Calculated properties

Cu8Al, (100) film, about 8 Å thick ({110} on the underlying cubic axes), with Co for the outermost Cu by PBEsol => average distance from each atom to its closest neighbor 2.424 angstrom, distance between the outermost atomic planes 6.042 angstrom, distance from a substituted site to the nearest host atom in the film 2.397 angstrom
triclinic Y2C3N6 (P-1, no. 2), Cr dopant on an Y site, 1 of 6 replaced by HSE06 => calculated widest DOS gap near the Fermi level E_F 2.158 eV, calculated highest occupied to lowest unoccupied eigenvalue gap 2.158 eV, total spin magnetic moment of the cell 3 μB, max. atomic spin moment m_s 2.583 μB
calcium dichloride, (101)-oriented slab, thickness ~14 Å, F replacing the outermost Cl atoms by HISS => calculated direct band gap 6.546 eV
CdI2-type hafnium(IV) selenide, Re dopant on a Hf site, 1 of 18 replaced by HISS => calculated widest DOS gap near the Fermi level E_F 1.465 eV, calculated highest occupied to lowest unoccupied eigenvalue gap 1.465 eV, total spin magnetic moment of the cell 3 μB, max. atomic spin moment m_s 2.289 μB [experiment: undoped HfSe2 (P-3m1): band gap 1.13 eV]
Ga2AlN3 (Pm), Mg substituting for Al (site 2 of 2), 1 in 8 by HSE06 (remark: doubtful: a missing or small moment may come from starting with too little spin, or none) => calculated widest DOS gap near the Fermi level E_F 3.598 eV, calculated highest occupied to lowest unoccupied eigenvalue gap 0.000 eV, total spin magnetic moment of the cell 0.000 μB, max. atomic spin moment m_s 0.000 μB [experiment: Ga2AlN3 (alloy, P63mc): band gap 4.09 eV (film, photoluminescence peak)]
monoclinic Cr8Co (C2/m, no. 12) by PBEsol => DOS near E_F (about ±0.4 eV) 1.046 states/eV per atom, spin polarisation of the electronic states near the Fermi level 7.78 %, max. atomic spin moment m_s 1.253 μB
monoclinic YLuBi2O8 (C2, no. 5) by HSE06 => average volume per atom 12.9 Å³/atom
monoclinic lanthanum orthotantalate (P2_1/c, no. 14) by HSE06 => calculated widest DOS gap near the Fermi level E_F 4.996 eV, calculated highest occupied to lowest unoccupied eigenvalue gap 4.996 eV